compound; space group; system; theory; remark; result; measured
CsY2TlTe4; P-6m2, No. 187; biaxially strained by -1.2% in the (0001) plane; HSE; -; calculated bandgap 1.68 eV; -
FeRh2Al4; I4/mmm, No. 139; -; WC; doubtful: it includes the strain energy of another functional's geometry; enthalpy of formation -0.69 eV per atom; -
SiBi4Se7; P-3m1, No. 164; -; HSE; -; calculated minimum direct energy gap 0.818 eV; -
K2CaTiSe4; P2/m, No. 10; -; GGA-PBEsol; doubtful: the gap is so narrow that the bands may be crossed or inverted; calculated minimum direct energy gap 0.051 eV; -
Nb7Ru; Im-3m, No. 229; uniaxial strain ε = +4.5% along [001]; mBEEF; -; average DOS within approximately ±0.2 eV of the Fermi level 1.003 states/eV per atom; -
FeIr2Ga3; P4/mmm, No. 123; -; GGA-PBEsol; -; "ρ 13.84 g/cm^3; average nearest-neighbour interatomic distance 2.537 angstrom; a-axis length 2.959 angstrom; c 8.900 angstrom; Ir-site bond length averaged over the 8 nearest neighbours 2.610 angstrom"; -
Ti5TaRu6; Cmmm; -2% biaxial strain in the (100) plane; AM05; -; average DOS within approximately ±0.4 eV of the Fermi level 0.483 states/eV per atom; -
CBr4N2S3; Pna21, No. 33; at 3 GPa; LDA; -; direction-averaged hole mass m_h (harmonic mean) 2.108 m0; -
LaMoN3; P21/m, No. 11; -; GAM; -; mean atomic volume 17.3 A^3/atom; -
BeCd3Te4; I-42m, No. 121; sheared by +2.25% between the [100] and [001] axes; LC-ωPBE; -; calculated bandgap 6.33 eV; -
Au4Hg3; Immm; -; r²SCAN; -; enthalpy of formation 0.08 eV per atom; -
Ba3Cu6SiGe2; C2/m, No. 12; C2/m-ordered, unlike-pair fraction 67%; HSEsol; -; calculated bandgap 0.00 eV; -
Hf3Si3N8; C2; -; PET-MAD-S 1.6+D3(BJ) (machine-learned potential); -; frequency of the lowest Γ-point optical mode (negative values denote imaginary frequencies) 64.68 cm^-1; -
FeCo4Sn5; P4/mmm, No. 123; -; OFR2; -; total magnetic moment per atom 0.43 μ_B/atom; -
InGaSSe; R3m, No. 160; +1.6% biaxial strain in (0001), no Poisson relaxation; r2SCAN+D3(BJ); -; "E_strain 4.542 meV atom⁻¹; direction-averaged in-plane stress σ_ip (positive for tension) 1.732 GPa"; -
Fe6PtPdNi2; P4mm, No. 99; biaxially strained by -4.5% in the (001) plane; WC; -; "average DOS within approximately ±0.2 eV of the Fermi level 0.698 states/eV per atom; spin polarization near the Fermi level -49.04 %; highest spin moment of any atom 2.759 μB"; -
NaAlSe2; I-42d; -0.8% uniaxial strain along [110]; r²SCAN; -; conduction-band effective mass 0.24 m0; -
Cs4AsI; R-3m, No. 166; P2/m-ordered, unlike-pair fraction 50%; r²SCAN; -; "ρ 3.437 g/cm^3; average nearest-neighbour interatomic distance 3.645 angstrom"; -
Fe2PdNi5; Pbam; -1% biaxial strain in the (001) plane; PBEsol+DMFT; -; "largest persistent d-electron local moment in the paramagnet 2.597 μB; instantaneous d-shell moment (maximum over sites) 2.795 μB"; -
AgCuZnSiTe4; I-4, No. 82; -; AM05; -; mean atomic volume 28.4 A^3/atom; -
double perovskite barium iron molybdate; -; biaxially strained by -2.4% in the (110) plane; MACE-MPA-0 (machine-learned potential); -; mean atomic volume 13.4 A^3/atom; unstrained Ba2FeMoO6 (Fm-3m): volume 13.13 Å³/atom (diffraction)
In3BP4; R-3m, No. 166; at 6 GPa; AM05; doubtful: the k-mesh, or the interpolation on it, may be too coarse; average DOS within approximately ±0.2 eV of the Fermi level 0.416 states/eV per atom; -
MgAuSb; P63mc, No. 186; -; HSE; -; calculated bandgap 0.00 eV; -
PNO2F6; C2/m, No. 12; -; LDA; doubtful; direction-averaged hole mass m_h (harmonic mean) 5.464 m0; -